Simulation summary

ThOTe [P4/nmm] by HSE06 => computed minimum direct band gap 1.42 eV, computed electronic band gap Eg with SOC included 1.05 eV, D_calc 8.50 g/cm³, ΔE vs. competing phases -81 meV atom⁻¹ [experiment: optical gap 1.45 eV (at an unstated temperature, by optical absorption, on a single crystal), density 9.72 g/cm³ (PbFCl type, X-ray density, X-ray diffraction)]
Li3Mg2Be2Al3S10 [P2_1] by HSE06 => computed minimum direct band gap 5.18 eV
M-YNbO4 by HSE06 => computed minimum direct band gap 5.38 eV [experiment: band gap 4.1 eV (powder, absorption edge and luminescence excitation)]
CaCdSn2As4 [I-4] by r²SCANh => computed minimum direct band gap 0.96 eV, computed electronic band gap Eg with SOC included 0.90 eV, D_calc 4.79 g/cm³, ΔE vs. competing phases 82 meV atom⁻¹
AuInO2F2 [P2/m] by optB86b-vdW => computed minimum direct band gap 1.35 eV
wurtzite-derived Zn3MoN4 by HSE06 => computed minimum direct band gap 3.56 eV, computed electronic band gap Eg with SOC included 3.28 eV
NaSb(PO4)2 [C2/m] by HSE06 => computed minimum direct band gap 4.77 eV
P15S2 [P2_1/c] by HSE06 => computed minimum direct band gap 1.36 eV